Computed values

When W incorporated on the Sr sublattice (W_Sr) (5-fold site) in tetragonal Sr5O4 (I4/m) (substituted fraction x = 1/20) is calculated with HSE06 hybrid DFT (remark: doubtful: it includes the strain energy of another functional's geometry), the ΔE_sub is 5.86 eV.
When a (110)-cut slab of V2Sr2O7 (film thickness ~12 Å, plane indexed on the ordered lattice, Se replacing the outermost O atoms) is calculated with HSE06 hybrid DFT, the calculated E_g (direct) is 3.205 eV.
We ran GW (G0W0 from r2SCAN) on the (001) facet of tetragonal PbCaBa (P4/nmm) (d_slab = 8.4 Å) and found that its calculated band gap is 0.75 eV.
When the (100) facet of orthorhombic IrRuLa4 (Cmmm) (d_slab = 9.4 Å) is calculated with DFT (PBEsol), the electronic density of states near the Fermi level (within about 0.2 eV) is 0.866 states/eV per atom.
When Rb incorporated on the Sr sublattice (Rb_Sr) (8-fold site) in monoclinic Sr2GeO4 (P21/c) (substituted fraction x = 1/8) is calculated with HSE06 hybrid DFT, the ΔE_sub is 5.26 eV.
When a neutral Cu-on-Hf antisite defect (Cu_Hf) in tetragonal Al5CuHf (P4/mmm) (28 atoms per supercell, pure elements as reference) is calculated with r2SCAN+SOC, the formation energy is 1.45 eV.
We ran MS-PBEl on N incorporated on the C sublattice (N_C) (next to 1 Ti and 3 W) in trigonal TiWSiC3 (P3m1) (substituted fraction x = 1/12) and found that its electronic density of states near the Fermi level (within about 0.4 eV) is 0.296 states/eV per atom.
When the (0001) facet of rhombohedral AlTi (R-3m) (d_slab = 9.1 Å) is calculated with r2SCAN meta-GGA, the calculated band gap is 0.00 eV. Measurements on bulk AlTi (P4/mmm) find a band gap of 0 eV (metallic, no gap).